First-principles data

formula	symmetry	system	functional	remark	result	experimental value
Ba4AlInSn2Bi2	Pm	-	WC	doubtful: it includes the strain energy of another functional's geometry	energy of formation -0.7 eV per atom	-
Ge$_{2}$Si	#140	-	AM05	doubtful: it includes the strain energy of another functional's geometry	energy of formation 0.3 eV per atom	-
lead zirconium oxide (PbZrO$_{3}$)	#11	-1.2% uniaxial strain along [010]	DFT (r2SCAN)	doubtful	mean electron mass 0.61 electron masses	-
Pt2Ni3Al5	C2/m	-	DFT (r2SCAN)	-	density of states within about 0.2 eV of the Fermi level 0.371 states/eV per atom	-
NbMo$_{3}$SSe$_{7}$	#6	-	r²SCAN+rVV10	-	density of states within about 0.4 eV of the Fermi level 0.291 states/eV per atom	-
C9H4Cl3IO	P-1	at 3 GPa	HSE06+D3(BJ)	-	calculated smallest direct gap 4.257 eV; hole mass (harmonic mean over directions) 2.067 m_e	-
rutile NbO2	P42/mnm	-	DFT (r2SCAN)	-	volume 12 Å³ per atom	NbO2 (I41/a): volume = 11.71 Å³/atom (diffraction)
Cu$_{2}$Ga$_{2}$SSe$_{3}$	#1	-	DFT-PBEsol	-	energy of formation -0.5 eV per atom	-
CsKGe$_{2}$P$_{2}$	#156	-	PET-OMat-S (machine-learned potential)	without LO-TO splitting	top optical phonon 338 cm⁻¹	-
molybdenum chromium ruthenium nitride (Mo$_{2}$CrRuN$_{4}$)	#156	P3m1 order with 4% unlike pairs	HSE12s	doubtful: it includes the strain energy of another functional's geometry	energy relative to the P-3m1 order with 18% unlike pairs 98.80 meV/atom	-
Ta-Mo compound Ta$_{6}$Mo	#139	at 1.5 GPa	WC	-	density of states within about 0.2 eV of the Fermi level 1.151 states/eV per atom	-
CdMg$_{5}$SSe$_{5}$	#156	-	hybrid DFT (HSE06)	-	volume 26 Å³ per atom	-
Ba4Al6O12Te	I-43m	-	DFT (r2SCAN)	-	energy of formation -3.3 eV per atom	-
Cr-Sn compound Cr$_{4}$Sn	#87	-	hybrid DFT (HSE06)	-	density of states within about 0.2 eV of the Fermi level 0.351 states/eV per atom; shear modulus (Hill average) 131.4 GPa; Young's modulus (Hill average) 331.1 GPa; elastic constant C11 400.0 GPa; elastic constant C12 143.3 GPa; elastic constant C13 139.8 GPa	-
Mg3HgSe4	Pmm2	-	mBEEF	-	mean electron mass 0.23 electron masses	-
niobium copper telluride (Nb$_{4}$CuTe$_{8}$)	#216	-	hybrid DFT (HSE06)	-	volume 26 Å³ per atom	-